Zr2N2S (No. 139) was studied in WC, where its enthalpy of formation equals -1.8 eV per atom.
TaMo7 (No. 123) was studied in SevenNet-0 (machine-learned potential), where its enthalpy of formation equals -0.1 eV per atom.
ScPdAgZn (No. 216) was studied in LAK, where its enthalpy of formation equals -0.4 eV per atom.
Within MACE-MPA-0 (machine-learned potential), In3BAsSb3 (No. 6) is found to have an enthalpy of formation of 0.1 eV per atom.
Within DFT-LDA, TaAlPt4 (No. 216) (remark: doubtful: it includes the strain energy of another functional's geometry) is found to have an enthalpy of formation of -0.2 eV per atom.
In the lab, V2AlC (P63/mmc) shows a formation enthalpy of -188.3 kJ/mol (298 K, from measured equilibrium temperature). vanadium aluminium carbide (No. 160) was studied in PET-OMat-S (machine-learned potential), where its enthalpy of formation equals -0.5 eV per atom.
Ru3PtCu2Al6 (No. 107) was studied in optB86b-vdW (remark: doubtful: it includes the strain energy of another functional's geometry), where its enthalpy of formation equals -0.6 eV per atom.
ScAlN2 (No. 10) was studied in GGA-PBEsol, where its enthalpy of formation equals -1.6 eV per atom.